Simulation summary

Task: estimate the DFT (r2SCAN) result for an Au2 Cu3 In1(10-10) slab [P-62m] (film thickness 4.2 Å).
Answer: mean nearest-neighbour distance 2.552 Å, z_max − z_min of the slab's atomic positions 2.945 Å and shortest interatomic distance 2.408 Å

Q: What does DFT (r2SCAN) give for O substituting for F (3-fold site) in KMnF3 [Pnma] (8.33% O) (remark: not the ground state)?
A: The calculated widest band gap in the vicinity of the Fermi level is 1.102 eV and the calculated E_gap (HOMO-LUMO) is 0.115 eV.

Task: estimate the DFT (r2SCAN) result for Hg at the Au position (Hg_Au) (site 1 of 4) in Au9 Mg2 Zn1 [P4/mmm] (1 out of 18).
Answer: ΔE_sub 0.52 eV

Experiment gives Mo1 S1 Se1 (P3m1) an optical gap of 1.78 eV (film, 1 layer, 0 K, photoluminescence of the neutral exciton).
Task: estimate the rVV10 result for an isolated sheet of Mo1 S1 Se1 [R3m] (2 ML).
Answer: calculated E_g 0.78 eV

Task: estimate the r2SCAN+rVV10 result for Fe substituting for Al in HfZrInAl [P4mm] (1 in 8).
Answer: ΔE_sub 1.07 eV

Q: What does hybrid DFT (HSE06) give for an Au6 Cr1 Pd2(010) slab [C2/m] (film thickness 6.0 Å) (remark: not the ground state)?
A: The DOS near E_F (about ±0.2 eV) is 0.253 states/eV per atom and the maximum local spin moment is 4.220 Bohr magnetons.

Task: estimate the hybrid DFT (HSE06) result for a Mg2 O8 P2 Sr1(10-11) slab [P-3] (film thickness 11.8 Å).
Answer: ionization potential (IP) 7.56 eV

Q: What does PET-OMAD-S+D3(BJ) (machine-learned potential) give for an isolated sheet of VPO5 (oxovanadium(V) phosphate) [P4/nmm] (1L)?
A: The energy of cleavage is 0.43 J m-2.

Q: What does DFT (r2SCAN) give for a Co2 Ir1 Pt1(11-20) slab [R-3m] (film thickness 7.9 Å)?
A: The mean nearest-neighbour distance is 2.511 Å, the z_max − z_min of the slab's atomic positions is 6.721 Å and the shortest interatomic distance is 2.456 Å.

Task: estimate the DFT-PBEsol result for Tl at the Sn position (Tl_Sn) in Fe1 Nb2 Pt1 Sn2 [Fdd2] (1 out of 8) (remark: doubtful).
Answer: ΔE_sub 1.83 eV

Q: What does r2SCAN+rVV10 give for Ag2 S1 Se2 Sn1 [Cmc21]?
A: The enthalpy of formation is -0.29 eV/atom.

Q: What does BLYP+D3 give for an isolated sheet of kermesite (antimony oxysulfide) (2 ML)?
A: The effective mass of electrons is 1.18 m0.